With r2SCAN+rVV10, we obtain for triclinic Cu4LiB9C12N9I5 in P1, #1 a mean atomic volume of 14.0 Å^3/atom.

Calculations on tetragonal MnZn2F6 in I4/m, #87 with r2SCAN+U yield a mean atomic volume of 13.3 Å^3/atom.

Calculations on triclinic CsBiC2O6 in P-1, #2 with rev-vdW-DF2 yield a mean atomic volume of 14.8 Å^3/atom.

In experiments on BiFeO3 (R3c), the volume is 12.47 Å³/atom (295 K, diffraction). Calculations on rhombohedral BFO in R3c, #161 with r2SCAN+U yield a mean atomic volume of 12.5 Å^3/atom.